Computed values

Compound, Space group, Case, Functional, Result, expt.
ZnIr₄Ca₂Si₃, P4̄m2, -, r2SCAN meta-GGA, DOS near EF (about ±0.2 eV) 0.299 states/eV per atom; G_Hill 58.79 GPa; E_Hill 157.3 GPa; elastic constant C11 244.8 GPa; elastic constant C12 110.0 GPa; elastic constant C13 129.4 GPa, -
FeWV₂, Fm3̄m, -, BLYP, min. optical phonon freq. at Γ (imag. as negative) 187.5 cm-1, -
MgAu₃, I4/mmm, -, HSE06 hybrid DFT, mean atomic volume 17.4 A^3/atom, MgAu3 (Cmcm): volume = 16.92 Å³/atom (diffraction)
NiCr₈, I4/mmm, -, r2SCAN meta-GGA, mean atomic volume 11.2 A^3/atom, -
BiBa₂AsO₆, R3̄, at the lattice parameters of Ba₂BiSbO₆, DFT (PBEsol), compression modulus 92 GPa, -
Al₂Ir₂FeMnHf₂, P4̄m2, -, DFT-LDA, DOS near EF (about ±0.2 eV) 0.691 states/eV per atom; degree of spin polarisation around EF -74.01 %; largest single-site spin moment (m_max) 0.812 μ_B, -
Al₂In₃N₂As₃, R3m, biaxially strained by +1.2% in the (0001) plane, r2SCAN meta-GGA, lattice strain perpendicular to the (0001) planes -0.700 %, -
NbCuO₃, P2₁/c, biaxially strained by -1% in the (001) plane, DFT (PBEsol), calculated minimum direct band gap 0.830 eV, "unstrained NbCuO3 (C2/m): smallest direct gap = 2.09 eV (powder, diffuse reflectance)"
SnAgSb, P3m1, biaxially strained by +0.5% in the (0001) plane, vdW-DF2, DOS near EF (about ±0.2 eV) 0.541 states/eV per atom; avg. Fermi velocity vF 6.844 10⁵ m/s; E(ε) − E(0) 0.037 meV atom⁻¹; direction-averaged in-plane stress σip (positive for tension) 0.133 GPa, -
Li₃Ni₁₂Co, P4/mmm, -, DFT (PBEsol), DOS near EF (about ±0.4 eV) 1.239 states/eV per atom; degree of spin polarisation around EF -46.69 %; G_Hill 78.07 GPa; E_Hill 202.6 GPa; elastic constant C11 226.0 GPa; elastic constant C12 139.5 GPa, -
B-Ta₂O₅, C2/c, biaxially strained by -2% in the (100) plane, HSE06 hybrid DFT, mean atomic volume 11.7 A^3/atom, unstrained Ta2O5 (Pmmm): volume = 12.73 Å³/atom (diffraction)
SnZnPb₂Te₄, P2/m, -, N12, DOS near EF (about ±0.2 eV) 0.154 states/eV per atom, -
Ni₃Co, I4/mmm, -, DFT (PBEsol), min. optical phonon freq. at Γ (imag. as negative) 162.8 cm-1, -
Sr3RuO6, C2/m, -, DFT (PBEsol), mean atomic volume 14.4 A^3/atom, -
Si₇GeSn₆, Imm2, -, GAM, mean atomic volume 27.0 A^3/atom, -
SnSc₂CdO₆, R3, at the lattice parameters of MgSc₂SnO₆, MS-B86bl, electron effective mass 0.42 m_0, -